| formula | space group | method | result | lab value |
|---|---|---|---|---|
| spodiosite-type Ca₂(AsO₄)Cl | - | r²SCAN | Cl 3p orbital occupancy per atom 5.8; band center ε_3p − E_VBM of occupied Cl states -1.25 eV | - |
| MnAs₄ | C2/m | r²SCAN | nearest-neighbour As–As distance 2.45 Å; shortest Mn–As bond length 2.55 Å | - |
| InZrF5 | C2/c | r2SCAN shifted to the HSE06 gap | real part of the refractive index for E ∥ b at 589 nm 1.68; refractive index at 589 nm at 3° to the c axis 1.69; refractive index at 589 nm for light polarized almost perpendicular to the bc plane 1.71 | - |
| Zr2Ti2BiSb | I4mm | r²SCAN | G 42.3 GPa; Young's modulus E 113 GPa; Poisson ratio (ν) 0.33; mass per unit volume 7.92 g/cm³; inverse volume compressibility 112 GPa; universal elastic anisotropy (A_U) 1.6 | - |
| KPI3 | P-1 | r2SCAN+rVV10 | ⟨q_Bader⟩(K) 0.83 e; ⟨q_Bader⟩(P) 0.19 e; ⟨q_Bader⟩(I) -0.34 e | - |
| BaNpVO₆ | P312 | r2SCAN shifted to the HSE06 gap | theoretical excess of the optical onset over the energy gap 0.16 eV; lowest photon energy with direct absorption coefficient α_dir ≥ 10 μm⁻¹ 2.65 eV; direct contribution to the absorption coefficient at 589 nm 0.00 per μm; ideal solar conversion efficiency of a 0.5 micron thick PV cell without phonon-assisted absorption 9.5 % | - |
| K₂CaZrSe₄ | P2/m | r2SCAN+SOC | spin-splitting energy ΔE (VB) 0.00 meV; coefficient α of the SOC-induced valence-band spin splitting 0.00 eV Å; magnitude of the conduction-band spin splitting 0.00 meV; linear spin-splitting coefficient of the conduction band 0.00 eV Å | - |
| CsRbB₂Br₈ | P3̄ | r2SCAN+rVV10 | ⟨q_Bader⟩(Cs) 0.87 e; ⟨q_Bader⟩(Rb) 0.86 e; ⟨q_Bader⟩(B) 1.52 e; ⟨q_Bader⟩(Br) -0.60 e | - |
| Hf₂Rh₃Sn₂ | R3m | r²SCAN | magnetic moment 0.1 μB/atom | - |
| lanthanum fluoroselenide | P6̄m2 | HSE | theoretical energy band gap 2.2 eV | LaSeF (P4/nmm): band gap 2.2 eV |
| C₇H₁₅B₁₀CoS₂ | P1̄ | r2SCAN+rVV10 shifted to the HSE06 gap | theoretical excess of the optical onset over the energy gap 0.18 eV; lowest photon energy with direct absorption coefficient α_dir ≥ 10 μm⁻¹ 2.68 eV; direct contribution to the absorption coefficient at 589 nm 0.00 per μm; ideal solar conversion efficiency of a 0.5 micron thick PV cell without phonon-assisted absorption 4.4 % | - |
| CaMgCu | P6̄2m | r²SCAN | interband contribution to ε_2 at 3 eV 5.2; interband contribution to ε_2 at 5 eV 2.4 | - |
| NH₄La(C₂O₄)₂ | P2₁/c | r2SCAN+rVV10 | DOS effective mass m_d* of the conduction band 6.3 m₀; N_C (300 K) 4e+20 cm^-3; spacing of the two lowest CBs 0.00 eV; effective mass of holes 5.7 m₀; m*_DOS,h 8.5 m₀; effective density of states at the valence band edge at 300 K 6.2e+20 cm^-3 | - |
| YCo3 | R-3m | r²SCAN | highest spin moment in any atom-centred sphere 1.92 Bohr magnetons | - |
| Ti2PtCu | P4/mmm | r²SCAN | average volume of titanium atoms by Bader partitioning 10.6 Å3; average volume of platinum atoms by Bader partitioning 23.1 Å3; average volume of copper atoms by Bader partitioning 15.0 Å3 | - |
| Li₂MgHfO₄ | I4̄m2 | HSE | theoretical energy band gap 5.2 eV | - |